First-principles data

MgLaY [Cmcm, no. 63] by DFT (r2SCAN) => atomic volume 31.3 Å^3/atom
Sr2CuGa [R3m, no. 160] by r2SCAN+SOC => atomic volume 33.5 Å^3/atom
MgZrIrTl [F-43m] by PET-OMat-S (machine-learned potential) => atomic volume 18.6 Å^3/atom
CsInSe2 [C2/c] by DFT (r2SCAN) => atomic volume 38.5 Å^3/atom
AsOF [R-3m, no. 166] by PET-OMat-S (machine-learned potential) => atomic volume 13.5 Å^3/atom
CrW2Ni9 [P-3m1, no. 164] by DFT (r2SCAN) => atomic volume 11.6 Å^3/atom
NbTaSi2C4 [P3m1], -0.8% uniaxial strain along [11-20] by BEEF-vdW => atomic volume 12.4 Å^3/atom
PbZn3Te2Se2 [Cmm2] by PET-OMat-S (machine-learned potential) => atomic volume 29.2 Å^3/atom
ZrWO4 [Cmmm, no. 65] by PET-OMat-S (machine-learned potential) => atomic volume 12.7 Å^3/atom
Hf2ZrS6 [Cm, no. 8], uniaxially strained by +2% along [100] by hybrid DFT (HSE06) => atomic volume 22.9 Å^3/atom
InFeF6 [P-1], -1% uniaxial strain along [11-20] by hybrid DFT (HSE06) => atomic volume 14.8 Å^3/atom
MgAg2Cu [I4/mmm, no. 139], biaxial ε∥ = -1.2%, (110) plane by EAM (force field) => atomic volume 16.8 Å^3/atom
BaAg2SiSe4 [I-42m, no. 121], biaxial ε∥ = +0.5%, (001) plane by DFT (LDA) => atomic volume 24.5 Å^3/atom
V5Ni [P-1, no. 2] by DFT-PBEsol => atomic volume 12.5 Å^3/atom
Zr2TiN [Immm] by DFT-PBEsol => atomic volume 16.5 Å^3/atom
Li3YP2 [P-3m1] by DFT-PBEsol => atomic volume 15.6 Å^3/atom
Nb2MoO8 [Cmm2, no. 35] by AM05 => atomic volume 13.9 Å^3/atom
SrCaSb4 [P-1, no. 2], biaxial ε∥ = -0.5%, (001) plane by r2SCAN+rVV10 => atomic volume 30.2 Å^3/atom
Heusler ScCo2Sn, biaxial ε∥ = -1.5%, (001) plane by hybrid DFT (HSE06) (remark: doubtful) => atomic volume 16.0 Å^3/atom; vs lab value: unstrained ScCo2Sn (Fm-3m): volume 14.81 Å³/atom (diffraction)
Heusler MnFe2Si, uniaxially strained by -1.5% along [001] by DFT (r2SCAN) => atomic volume 10.7 Å^3/atom; vs lab value: unstrained MnFe2Si (Fm-3m): volume 10.92 Å³/atom (diffraction)
BaLu2S4 [Fd-3m] by MACE-MPA-0 (machine-learned potential) => atomic volume 28.8 Å^3/atom; vs lab value: BaLu2S4 (Pnma): volume 24.44 Å³/atom (293 K, diffraction)
In3GaSe2S2 [R3m, no. 160], biaxial ε∥ = +1%, (0001) plane by r2SCAN+D3(BJ)-ATM => atomic volume 27.2 Å^3/atom
VSn [I4/mmm, no. 139] by DFT (r2SCAN) => atomic volume 19.0 Å^3/atom
W2Rh3Zn [P4/mmm, no. 123] by DFT (r2SCAN) => atomic volume 14.2 Å^3/atom